Calculations on MnP-type VS (+2.25% [001]/[100] shear strain) with PET-OMAD-S (machine-learned potential) yield a lowest zone-center optical phonon frequency (negative if imaginary) of 147.1 cm⁻¹.
With PBEsol+DMFT, we obtain for MnCo3Ga4 in P4/mmm (+2% uniaxial strain along [001]) a largest screened d-shell local moment in the paramagnetic phase of 2.682 μ_B and a max. d-shell μ_inst of 3.073 μ_B.
Calculations on ordered BeZnTe₀.₅Se₁.₅ in #5 with PBEsol+D3 (remark: doubtful: it includes the strain energy of another functional's geometry) yield a mixing energy relative to BeZnTe₂ and BeZnSe₂ in the I4̄2d structure of 17.24 meV/atom.
With HSE06, we obtain for Zr₂AgGa in #25 a DOS within ~0.2 eV of EF of 0.454 states/eV per atom and a Fermi velocity averaged over the Fermi surface of 4.459 10⁵ m/s.
With PBEsol, we obtain for Y4AgGa in P4/mmm a calculated band gap of 0.00 eV.
With r2SCAN, we obtain for LaLu₃O₆ in #31 (biaxially strained by -1% in the (100) plane) a lattice constant a of 3.321 Å, a b of 5.906 Å, a cell parameter along the c axis of 13.03 Å, a density of 9.877 g/cc, an avg. NN distance rNN of 2.256 Å and a shortest O–neighbor distance in the first coordination shell of 2.165 Å.
Calculations on Sr₂Bi₂O₂S₃ in #12 with r2SCAN yield an electron effective mass m* of 0.42 m0.
Calculations on Lu₂Sc₂N₂O₃ in #8 with SevenNet-l3i5 (machine-learned potential) yield a formation enthalpy of -2.66 eV/atom.
Calculations on AgCu₂AsTe₄ in #121 with SCAN+rVV10 (remark: doubtful: it includes the strain energy of another functional's geometry) yield a formation enthalpy of -0.01 eV/atom.
Calculations on TiWPtAl3 in Amm2 with HSE06 yield a formation enthalpy of -0.55 eV/atom.
Calculations on Sr2BN2Cl in R-3m with BEEF-vdW yield a formation enthalpy of -1.59 eV/atom.
Calculations on Ba2HfTiRh2P4 in C222 with PBEsol yield an atomic volume of 20.6 Å3/atom.
Calculations on YTi₅Al₄ in #123 (in the YSc₅Al₄ lattice) with r2SCAN yield an avg. NN distance rNN of 2.938 Å and an average first-shell bond length around the Ti site of 2.894 Å.
Calculations on SbGa₃Se₄S₂ in #8 with HSE06 yield an ω_max(Γ) of the simulation cell of 346.5 cm⁻¹.
Calculations on NiCu₃ in #221 with HSE12s (remark: without LO-TO splitting) yield a highest-frequency Γ mode without LO–TO splitting of 244 cm⁻¹.
Calculations on eta-AuSn₄ in #68 (-0.8% uniaxial deformation along [100]) with PBEsol yield an atomic volume of 24.8 Å3/atom. In the lab, unstrained AuSn4 (Aea2) shows a volume of 24.84 Å³/atom (diffraction).
With SevenNet-l3i5 (machine-learned potential), we obtain for KB₂SbO₆ in #148 a Voigt–Reuss–Hill shear modulus of 33.97 GPa, an isotropic Young's modulus in the Voigt–Reuss–Hill (VRH) scheme of 84.79 GPa, a c11 of 180.3 GPa, a c12 of 35.99 GPa, a c13 of 31.13 GPa and a c33 of 47.89 GPa.
Calculations on CaNi2Al in R-3m (on the lattice of CaNi2Ga) with r2SCAN yield a DOS within ~0.2 eV of EF of 0.582 states/eV per atom, a Fermi velocity averaged over the Fermi surface of 4.672 10⁵ m/s, a polarization-averaged intraband plasma energy of 5.323 eV, a basal-plane Drude plasma energy ħω_p of 6.215 eV, a Drude ħω_p (c-axis component) of 2.783 eV and a direction-averaged ρλ of 10.36 10⁻¹⁶ Ω m².
With PBEsol, we obtain for Ta₅Al in #65 a lowest zone-center optical phonon frequency (negative if imaginary) of 66.85 cm⁻¹.
With r2SCAN, we obtain for BaPb₃S₄ in #65 a lowest zone-center optical phonon frequency (negative if imaginary) of -78.01 cm⁻¹.
Calculations on YZrCu₂ in #38 (in the YZrPd₂ lattice) with BEEF-vdW yield a calculated band gap of 0.00 eV.
Calculations on rock-salt HfC in Fm-3m (+1% biaxial strain in the (111) plane) with HSE06 yield a lowest zone-center optical phonon frequency (negative if imaginary) of 399.9 cm⁻¹.
With HSE06, we obtain for SiO₂ in #122 (remark: doubtful: it includes the strain energy of another functional's geometry) an E − E(C2221) of -3.25 meV/atom.
With LDA, we obtain for ordered Sc₀.₂₅In₀.₅Al₀.₂₅N in #166 a calculated band gap of 1.57 eV.
With M05-2X, we obtain for Zn₆Te₅S in #8 (biaxially strained by -1% in the (001) plane) a calculated band gap of 4.45 eV.
With PBEsol, we obtain for Hf₆NiGe₂ in #189 (-1% uniaxial deformation along [0001]) an atomic volume of 18.4 Å3/atom.
Calculations on CuAl₃ in #164 with vdW-DF-cx yield an atomic volume of 14.8 Å3/atom.
Calculations on Zn3InAlS6 in R3m with HSE06+D3(BJ) yield a calculated direct band gap of 0.857 eV.
Calculations on wolframite-type MgMoO4 in P2/c with r2SCAN (remark: without LO-TO splitting) yield a highest-frequency Γ mode without LO–TO splitting of 903 cm⁻¹.
Calculations on ordered In₀.₅Al₀.₅P₀.₅Sb₀.₅ in #17 with MACE-MPA-0 (machine-learned potential) yield an atomic volume of 27.7 Å3/atom.
With LDA, we obtain for YCo₂BSi in #107 a formation enthalpy of -0.75 eV/atom.
Calculations on ZnTiF₆ in #225 with HSE06 yield a calculated band gap of 6.68 eV.